Computed values

A thin (110)-oriented layer of Sr<sub>2</sub>Au<sub>2</sub>Bi (~14 Å thick, indexed on the ordered crystal's axes, outermost Sr replaced by Ca) was studied in r2SCAN, where its mean density of states in a window of roughly ±0.2 eV centred on E<sub>F</sub> equals 0.261 states/eV per atom.

Within r2SCAN+SOC, Y<sub>5</sub>PtAu<sub>4</sub> in P4/mmm is found to have a mean density of states in a window of roughly ±0.2 eV centred on E<sub>F</sub> of 0.511 states/eV per atom.

Within HSE06, Sc<sub>3</sub>Rh<sub>4</sub>Zn in R-3m is found to have a mean density of states in a window of roughly ±0.2 eV centred on E<sub>F</sub> of 0.216 states/eV per atom.

Sr<sub>6</sub>RhGa<sub>2</sub> (10-10) in P-62m (15.3 Å slab) was studied in PBEsol, where its mean density of states in a window of roughly ±0.2 eV centred on E<sub>F</sub> equals 0.864 states/eV per atom.

Y<sub>4</sub>HfN<sub>5</sub> (110) in I4/m (16.0 Å slab) was studied in HSE06, where its mean density of states in a window of roughly ±0.2 eV centred on E<sub>F</sub> equals 0.213 states/eV per atom.

IrRh (110) in Pmmn (8.8 Å slab) was studied in LDA, where its mean density of states in a window of roughly ±0.2 eV centred on E<sub>F</sub> equals 1.302 states/eV per atom.

TaIr<sub>2</sub> (010) in Cmmm (18.0 Å slab) was studied in PBEsol, where its mean density of states in a window of roughly ±0.2 eV centred on E<sub>F</sub> equals 0.565 states/eV per atom.

The (100) surface of Sc2Co2Zn in Immm (5.9 Å film) was studied in rev-vdW-DF2, where its mean density of states in a window of roughly ±0.2 eV centred on E<sub>F</sub> equals 0.896 states/eV per atom.

Within HSE06, ScZrIrAg (110) in F-43m (9.3 Å slab) is found to have a mean density of states in a window of roughly ±0.2 eV centred on E<sub>F</sub> of 0.619 states/eV per atom.

V<sub>3</sub>SiC (110) in Cmcm (11.5 Å slab) was studied in r2SCAN+rVV10, where its mean density of states in a window of roughly ±0.2 eV centred on E<sub>F</sub> equals 0.667 states/eV per atom.

Ca<sub>6</sub>Zn<sub>5</sub>Ga (010) in Cmmm (22.9 Å slab) was studied in r2SCAN, where its mean density of states in a window of roughly ±0.2 eV centred on E<sub>F</sub> equals 0.630 states/eV per atom.

Within r2SCAN+SOC, Ti<sub>3</sub>Ge (010) in Cmcm (9.1 Å slab) is found to have a mean density of states in a window of roughly ±0.2 eV centred on E<sub>F</sub> of 0.962 states/eV per atom.

Within r2SCAN, BaMn2Bi2 in I4/mmm (remark: not the ground state; doubtful: it relaxed to a cell whose proportions differ from the given one's by over 8%) is found to have a mean density of states in a window of roughly ±0.2 eV centred on E<sub>F</sub> of 0.535 states/eV per atom, a spin polarization near E<sub>F</sub> of -37.02 % and a largest single-site spin moment (m<sub>max</sub>) of 4.514 μ_B. Experimentally, it has an ordered moment of 3.83 μB (ThCr2Si2-type, single crystal, for Mn, 4 K, single-crystal neutron diffraction).

The (110) surface of SrMg2Au in Cmcm (8.2 Å film) was studied in r2SCAN (remark: doubtful), where its mean density of states in a window of roughly ±0.2 eV centred on E<sub>F</sub> equals 0.757 states/eV per atom.

AuCu<sub>2</sub>In<sub>4</sub> (100) in C2/m (7.1 Å slab) was studied in HISS, where its mean density of states in a window of roughly ±0.2 eV centred on E<sub>F</sub> equals 0.270 states/eV per atom.

AuAg<sub>2</sub>In in I4/mmm was studied in OFR2, where its mean density of states in a window of roughly ±0.2 eV centred on E<sub>F</sub> equals 0.306 states/eV per atom and its average Fermi velocity equals 11.26 10⁵ m/s.

Hf<sub>2</sub>Co<sub>3</sub>Si<sub>4</sub> (001) in P2<sub>1</sub>/c (7.2 Å slab) was studied in r2SCAN, where its mean density of states in a window of roughly ±0.2 eV centred on E<sub>F</sub> equals 0.624 states/eV per atom.

The (001) surface of PtCu8 in I4/mmm (7.3 Å film) was studied in r2SCAN (remark: doubtful), where its mean density of states in a window of roughly ±0.2 eV centred on E<sub>F</sub> equals 0.338 states/eV per atom.

Within EV93, the (110) surface of Au4Cu in I4/mmm (8.1 Å film) is found to have a mean density of states in a window of roughly ±0.2 eV centred on E<sub>F</sub> of 0.314 states/eV per atom.

Within r2SCAN, Fe5Co2Pt2Ni in P4mm is found to have a mean density of states in a window of roughly ±0.2 eV centred on E<sub>F</sub> of 0.641 states/eV per atom, a spin polarization near E<sub>F</sub> of -59.52 % and a largest single-site spin moment (m<sub>max</sub>) of 3.331 μ_B.

Within LDA, a thin (100)-oriented layer of Au<sub>3</sub>Ag<sub>8</sub> (approx. thickness: 9 Å, orientation: {510} (parent cubic basis), substitution: Zn for outermost Ag) is found to have a mean density of states in a window of roughly ±0.2 eV centred on E<sub>F</sub> of 0.277 states/eV per atom.

The (11-20) surface of SrPt2Ge in P63/mmc (10.8 Å film) was studied in HSE06 (remark: doubtful), where its mean density of states in a window of roughly ±0.2 eV centred on E<sub>F</sub> equals 0.341 states/eV per atom.

Within r2SCAN, AgCu<sub>4</sub> (001) in C2/m (8.2 Å slab) (remark: doubtful) is found to have a mean density of states in a window of roughly ±0.2 eV centred on E<sub>F</sub> of 0.349 states/eV per atom.

SrIn<sub>5</sub> (100) in Cmmm (7.0 Å slab) was studied in WC (remark: doubtful), where its mean density of states in a window of roughly ±0.2 eV centred on E<sub>F</sub> equals 0.527 states/eV per atom.